DFT results

Al₄NP₃ (P4̄3m) | DFT-LDA | electron effective mass m*: 0.23 m0
O₈Si₂TaY (I4̄m2) | DFT (r2SCAN) | electron effective mass m*: 2.16 m0
gallium aluminum phosphide GaAlP₂ (P3m1), -2.4% (112̄0) biaxial strain | DFT-LDA (remark: doubtful) | electron effective mass m*: 0.32 m0
tetragonal O₃SrTi | PW91 | electron effective mass m*: 0.62 m0 [expt.: electron mass 1.5 m_e (single crystal, quantum oscillations)]
MoS₄Se₄W₃ (P3m1), +1.2% uniaxial strain parallel to [11̄00] | GFN1-xTB (tight binding) (remark: doubtful) | electron effective mass m*: 0.98 m0
CuH₂KO₂ (C2) | DFT (PBEsol) | electron effective mass m*: 0.86 m0
magnesium zirconium titanium oxide Mg₂ZrTiO₆ (Pmm2) | DFT-LDA | electron effective mass m*: 0.49 m0
tungsten molybdenum oxide W₃MoO₁₂ (I4mm), at 6 GPa | DFT (PBEsol) (remark: doubtful) | electron effective mass m*: 0.23 m0
Pb4SSeTe2 (Pmm2), -0.8% biaxial strain in the (010) plane | DFT (PBE) (remark: doubtful) | electron effective mass m*: 0.15 m0
potassium scandium hafnium oxide KScHf₂O₆ (C2/m) | DFT (PBE) | electron effective mass m*: 0.55 m0
barium zirconium titanium oxide Ba₂ZrTiO₆ (P4/mmm), -1% (110) biaxial strain | DFT (PBEsol) | electron effective mass m*: 0.58 m0
scandium niobium oxide ScNbO₄ (P4̄m2) | DFT (PBEsol) (remark: doubtful) | electron effective mass m*: 0.60 m0